{"formula": "B19′ NiTi", "case": "-4.5% equibiaxial strain in (010)", "xc": "rev-vdW-DF2", "N(E) within ~0.2 eV of EF [states/eV per atom]": 0.795, "average band velocity magnitude at EF [10⁵ m/s]": 1.902, "strain-induced change in total energy [meV/atom]": 34.45, "average in-plane normal stress (+ tensile, − compressive) [GPa]": -9.598}
{"formula": "In5Al2N7", "sg": "C2, No. 5", "xc": "rev-vdW-DF2", "remark": "doubtful", "reciprocal of the direction-averaged inverse hole effective mass [m_e]": 0.230}
{"formula": "indium monoantimonide-I", "xc": "PBEsol+D3", "cell volume per atom [Å^3/atom]": 34.5, "experiment": "volume = 34.12 Å³/atom (diffraction)"}
{"formula": "HfTiO4", "sg": "I-4m2", "xc": "r2SCAN", "remark": "doubtful: it includes the strain energy of another functional's geometry", "heat of formation [eV atom⁻¹]": -3.59, "experiment": "HfTiO4 (orthorhombic alpha-PbO2 type, disordered, Pbcn): formation enthalpy = -2034 kJ/mol, or -3.513 eV/atom (powder, 298 K, oxide-melt solution calorimetry with tabulated oxide enthalpies)"}